{"formula": "GeN8Si4Zr", "sg": "Pm", "xc": "PET-OMat-S (machine-learned potential)", "average volume per atom [Å³/atom]": 12.0}
{"formula": "ferroelectric lithium niobate", "sg": "R3c", "case": "R3c symmetry prior to optimization", "measured": "volume = 10.55 Å³/atom (diffraction)", "xc": "DFT (PBEsol)", "average volume per atom [Å³/atom]": 10.5}
{"formula": "CoNi4Pt3Si8", "sg": "Pm", "xc": "PET-OMat-S (machine-learned potential)", "average volume per atom [Å³/atom]": 13.4}
{"formula": "WReO6", "sg": "P4/mmm", "xc": "rev-vdW-DF2", "average volume per atom [Å³/atom]": 13.5}
{"formula": "A7 antimony", "case": "ε_biax = +0.75% in the (11-20) plane", "measured": "unstrained Sb (R-3m): volume = 29.99 Å³/atom (78 K, diffraction)", "xc": "DFT (PBE)", "average volume per atom [Å³/atom]": 32.4}
{"formula": "CaMg", "sg": "Pm-3m", "xc": "MACE-MPA-0 (machine-learned potential)", "average volume per atom [Å³/atom]": 31.2}
{"formula": "AgAl", "sg": "R-3m", "case": "ε_biax = +2.4% in the (0001) plane", "xc": "EAM (force field)", "remark": "doubtful: it relaxed to a cell whose proportions differ from the given one's by over 8%", "average volume per atom [Å³/atom]": 17.1}
{"formula": "Ni3Pt5", "sg": "Cmm2", "case": "ε_biax = +2% in the (100) plane", "xc": "MACE-MPA-0 (machine-learned potential)", "average volume per atom [Å³/atom]": 14.5}
{"formula": "Ga2Al4N3Sb3", "sg": "P3m1", "case": "at 1.5 GPa", "xc": "rVV10", "average volume per atom [Å³/atom]": 18.1}
{"formula": "HfGeSi2O8", "sg": "I-4m2", "xc": "MACE-MPA-0 (machine-learned potential)", "average volume per atom [Å³/atom]": 10.3}
{"formula": "InN3Sc2", "sg": "C2/m", "case": "ε_biax = +0.8% in the (001) plane", "xc": "PET-MAD-S 1.6 (machine-learned potential)", "average volume per atom [Å³/atom]": 11.9}
{"formula": "Co3NiSi8", "sg": "Pm-3m", "case": "ε_biax = -4.5% in the (110) plane", "xc": "r2SCAN+rVV10", "average volume per atom [Å³/atom]": 11.8}